aluminium nitride (AlN) (Fm-3m), (001) surface, 8.1-Å-thick slab by PBE0@PBE → IP 6.03 eV; vs experiment: AlN (P63mc): ionisation energy 9.5 eV (air-exposed epitaxial film, unchanged after sputter and anneal, synchrotron ARUPS)
Hf2CN (P4/mmm), S substituting for N, 25% S by PBE → D(E) averaged from about 0.4 eV below to about 0.4 eV above EF 0.251 states/eV per atom
WSSe (P-3m1), two-dimensional structure, layer count 1 by PBE → calculated VBM–CBM gap 1.84 eV; vs experiment: WSSe (P3m1): optical gap 1.9 eV (film, 1 layer, 0 K, photoluminescence)
Ti2PtNiSi2 (Pmn21), (100) surface, 3.7 Å film by r²SCAN+rVV10 → D(E) averaged from about 0.2 eV below to about 0.2 eV above EF 0.719 states/eV per atom
Ni4Pt3Mn5 (Pm) by PBEsol (remark: not the ground state) → mean atomic volume 12.5 Å^3/atom
Si3CGe2 (Cm), As_{Ge} center (site 4 of 4), 8.33% As-doped by LDA → D(E) averaged from about 0.4 eV below to about 0.4 eV above EF 0.122 states/eV per atom
Mn2BaSb2 (I4/mmm) by PBEsol → cell length a 4.296 Å, lattice parameter c 13.70 Å; vs experiment: a = 4.397, c = 14.33 Å (tetragonal ThCr2Si2-type, single crystal, 300 K, single-crystal XRD)
(101)-oriented NiRuSi4 surface (P4/mmm), 12.7-Å-thick slab by PBEsol → D(E) averaged from about 0.2 eV below to about 0.2 eV above EF 0.315 states/eV per atom
SnCuO2 (P4mm), two-dimensional structure, 3-layer-thick film by LDA (remark: doubtful) → work function φ 4.87 eV
aurostibite (gold diantimonide), (001) surface, 13.6-Å-thick slab by revPBE (remark: doubtful: it includes the strain energy of another functional's geometry) → E_surf 0.35 J/m^2
(010)-oriented PtIrGeSi surface (Pmc2_1), 6.1-Å-thick slab by MACE-MPA-0 (machine-learned potential) → E_surf 1.63 J/m^2
cubic BaTiO3 (Pm-3m) by HSE06 → calculated VBM–CBM gap 3.26 eV; vs experiment: band gap 3.41 eV (thermal gap from high-temperature equilibrium conductivity (above 600 C), conductivity minimum vs PO2)
VW2MoS8 (Pmm2) by r²SCAN+D3(BJ) → D(E) averaged from about 0.4 eV below to about 0.4 eV above EF 0.218 states/eV per atom, energy of mixing ΔE_mix (reference states: W3VS8 and Mo3VS8, both in space group Pmm2) -1.840 meV/atom
(110)-oriented zircon-type scandium(III) phosphate surface, 9.4-Å-thick slab by r2SCAN → IP 8.21 eV
Ga3Al2P5 (Cm), neutral Ga vacancy (site 1 of 3), 30-atom cell, from the pure elements by PBE → ΔEf 4.33 eV
(001)-oriented rocksalt hafnium(III) nitride surface, 9.1-Å-thick slab by PBE → average nearest-neighbor distance 2.201 Å, slab thickness between the outermost nuclei 6.902 Å, shortest interatomic distance d_min 2.127 Å
dilithium telluride (Li2Te), (111)-oriented film, ~11 Å thick by LDA → electron affinity 1.89 eV
Mg3Al2N4 (C2/c) by PBEsol → mean atomic volume 10.8 Å^3/atom
Bi2YO4Br (P4/mmm), S_{Br} center, 1 in every 4 substituted by PBE (remark: doubtful: the moment doesn't fit the electron count, so bands are partly filled on this k-mesh) → calculated largest eigenvalue gap in the neighborhood of the Fermi level 0.942 eV, calculated energy separation between the highest filled and lowest empty states 0.000 eV
copper silver sulfide (AgCuS) (Cmcm), S_{Ag}⁰ center, periodic cell with 24 atoms by PBEsol (remark: doubtful) → calculated largest eigenvalue gap in the neighborhood of the Fermi level 0.206 eV; vs experiment: undoped AgCuS (room-temperature orthorhombic (beta), Cmc21): band gap 1.25 eV (powder, 300 K, diffuse reflectance)
Si4Ge3C (P-43m), O_{i}⁰ center, periodic cell with 32 atoms by PBE → D(E) averaged from about 0.4 eV below to about 0.4 eV above EF 0.065 states/eV per atom
MoW2Si6 (Fmmm) by PET-MAD-S 1.6 (machine-learned potential) (remark: without LO-TO splitting) → maximum zone-center phonon frequency (no LO-TO splitting) 442 1/cm
Nb3AsP2 (C2), Ge substituting for P (site 2 of 3), 1 in 12 by r2SCAN → calculated energy separation between the highest filled and lowest empty states 0.000 eV
ordered InAs0.75P0.25 (P-43m) by r2SCAN → calculated VBM–CBM gap 0.30 eV